Calculated properties

MnCoAl2 [P4/mmm, #123]
functional: DFT (r2SCAN)
V/N: 12.4 Å3/atom

LiCl (lithium chloride) [Pnma, #62]
functional: DFT (r2SCAN)
V/N: 21.4 Å3/atom
measured: LiCl (Fm-3m): volume = 17.00 Å³/atom (diffraction)

ErNb3C4 [R-3m, #166]
functional: DFT (r2SCAN)
V/N: 12.1 Å3/atom

Ca3CdAl6O12 [R3m, #160]
functional: DFT (r2SCAN)
V/N: 15.9 Å3/atom